DFT results

Measurements on CaTe (Fm-3m) find a volume of 31.93 Å³/atom (diffraction). With DFT-LDA, we obtain for NaCl-type CaTe a volume of 30.2 Å³ per atom.